r²SCAN+U predicts that triclinic La$_{11}$V$_{12}$O$_{36}$ in P1, no. 1 has a volume of 12.1 Å³ per atom.
r²SCAN+D4 gives tetradymite-type Bi2Te2Se in R-3m a magnetic moment of 0.00 μB per atom.
r2SCAN gives Cd16TcSi15N32 in P1 a volume of 12.0 Å³ per atom.
PBE0 gives cubic In$_2$SiF$_6$ in Fm$\bar{3}$m, no. 225 (remark: without LO-TO splitting) a highest zone-center phonon of 717 cm⁻¹.
r²SCAN+rVV10 predicts that the $\mathrm{v_{O}}$ (q = 0) defect in monoclinic AgFeMo$_2$O$_8$ in C2/m, no. 12 (under oxygen-rich conditions) has a formation energy of 3.65 eV.
the study of a defect (r²SCAN+rVV10, against HSE06's band edges) gives In on Cd's site in CdBeTe2 in Pna21 a defect's formation energy in mid-gap, under the growth that favours it of 0.72 eV.
a hydrogen-like model (on r²SCAN+rVV10's band mass) gives the $\mathrm{Br_{Se}}$ defect in rhombohedral Bi$_2$SnSe$_4$ in R$\bar{3}$m, no. 166 (remark: a hydrogen-like estimate) a defect's deepest level by HSE06, from the nearer band edge of 0.00 eV and a Br's donor level below the conduction-band bottom, by HSE06 of 0.00 eV.
Slack's formula on r²SCAN+rVV10's elastic constants gives trigonal CaMg$_2$Bi$_2$ in P$\bar{3}$m1, no. 164 a lattice thermal conductivity at 300 K by Slack's formula of 7.5 W/(m K). Experimentally, it has a thermal conductivity of 2.9 W/(m K) (polycrystal, 302 K, less the electrons' part).
r2SCAN gives monoclinic CaMg$_2$F$_6$ in C2/m, no. 12 a density of 2.87 g/cm³, an energy above competing phases of 41 meV/atom and a cohesive energy of 5.13 eV/atom.
r2SCAN gives tetragonal Nd$_4$GeSe$_3$ in I4/mmm, no. 139 (remark: 4f moments left out) a magnetic moment of 0.00 μB per atom.
r²SCAN+rVV10 predicts that rhombohedral GeAs$_2$Te$_4$ in R3m, no. 160 has a formation energy of -0.01 eV per atom.
r2SCAN gives the (001) face of orthorhombic Gd$_{11}$YAl$_{20}$O$_{48}$ in F222, no. 22 (remark: may be polar) a surface energy of 2.10 J/m².
r2SCAN predicts that the (11$\bar{2}$0) face of rhombohedral Pd$_6$Al in R$\bar{3}$m, no. 166 has a surface energy of 1.48 J/m².
r2SCAN predicts that a neutral S vacancy in RhSn6Ir3S6 in R-3 has a change of the net moment by a vacancy of 0.00 μB.
r²SCAN+rVV10 gives eta-Hf3N2 in R-3m a bulk modulus of 227 GPa.
r²SCAN0 gives orthorhombic Ba$_{24}$Sr$_{11}$LuO$_{36}$ in Pmmm, no. 47 a calculated band gap of 0.00 eV.
HSE06 with spin-orbit coupling where it matters, at 300 K gives triclinic ordered YGa$_{1.5}$Al$_{1.5}$B$_4$O$_{12}$ in P1, no. 1 a density-of-states mass of the electrons in HSE06 of 2.68 mₑ.
r2SCAN gives monoclinic Cu$_2$GeTe$_3$ in Cc, no. 9 an energy of the cheapest swap of two unlike atoms of 0.87 eV.
r2SCAN gives Ca6Ag2Al in Immm a volume of 31.1 Å³ per atom.
r2SCAN predicts that Bi7AlV24O72 in C2 has a formation energy of -2.30 eV per atom.
r2SCAN gives Zr2Ga3 in Fdd2 a formation energy of -0.69 eV per atom.
r²SCAN+rVV10 gives the (101) face of orthorhombic La$_3$CuSi$_2$ in Pnma, no. 62 a surface energy of 0.93 J/m².
HSE06 predicts that cubic ZnPo in F$\bar{4}$3m, no. 216 has a calculated band gap of 0.42 eV.
r²SCAN+rVV10 gives trigonal Bi$_2$Sn$_2$Se$_5$ in P$\bar{3}$m1, no. 164 a calculated band gap of 0.43 eV.
r2SCAN predicts that GdMnAl4 in Cmcm has a volume of 18.2 Å³ per atom.
r²SCAN+rVV10 gives Ba2O(SeO4) in P21/c a formation energy of -2.14 eV per atom.
r²SCAN+rVV10 predicts that hexagonal YRu$_3$B$_2$ in P6/mmm, no. 191 has a magnetic moment of 0.00 μB per atom.
r2SCAN predicts that triclinic Pb$_{16}$FeZr$_{15}$O$_{48}$ in P1, no. 1 has a density of 7.94 g/cm³, an energy above competing phases of 44 meV/atom and a cohesive energy of 6.01 eV/atom.
r²SCAN+rVV10 gives orthorhombic VCoP in Pnma, no. 62 a formation energy of -0.86 eV per atom.
HSEsol gives NaAg7Mg16Al8Te32 in I-42m a formation energy of -0.75 eV per atom.
r2SCAN predicts that triclinic In$_{28}$Ga$_3$SbO$_{48}$ in P$\bar{1}$, no. 2 has a magnetic moment of 0.00 μB per atom.
r2SCAN gives hexagonal MnRhAs in P$\bar{6}$2m, no. 189 a magnetic moment of 0.00 μB per atom.